Simulation summary

Q: What does the study of a defect in HSE06 (with r²SCAN+rVV10's lattice and size correction) give for a missing oxygen atom (VO) in triclinic NbSb2O5Cl [P-1, #2]?
A: The E_C − E_D (HSE06) is 0.75 eV and the energy distance from the O vacancy's deepest charge transition level to the closer band edge with the HSE06 hybrid functional is 0.75 eV.

Q: What does DFT-r2SCAN give for the (310) facet of tetragonal SiS2 [I-42d, #122]?
A: The specific surface energy is 0.69 J m-2.

Q: What does DFT-r2SCAN give for rhombohedral thulium yttrium sulfide (Tm3YS6) [R3, #146]?
A: The formation energy from the elements is -2.39 eV per atom.

Task: estimate the DFT-HSE06 result for luzonite-type In3GaAs4 [P-43m].
Answer: theoretical minimum direct band gap 0.58 eV
In experiments on In0.75Ga0.25As (alloy, F-43m), the band gap is 0.57 eV (12 K, band-to-band photoluminescence peak).

Q: What does DFT-r2SCAN give for potarite (PdHg)?
A: The atomic volume is 17.5 A^3/atom.
Experiment gives it a volume of 16.95 Å³/atom (diffraction).

Task: estimate the r²SCAN+D4 result for monoclinic Ta2VO3(AsO4)3 [Cc, #9].
Answer: net magnetic moment μ 0.00 μB/atom

Q: What does DFT-r2SCAN give for monoclinic hafnium platinum germanide (Hf15PtGe16) [Cm, #8]?
A: The net magnetic moment μ is 0.00 μB/atom.

Q: What does DFT-r2SCAN give for Mg2Ni6C [Fm-3m]?
A: The net magnetic moment μ is 0.00 μB/atom.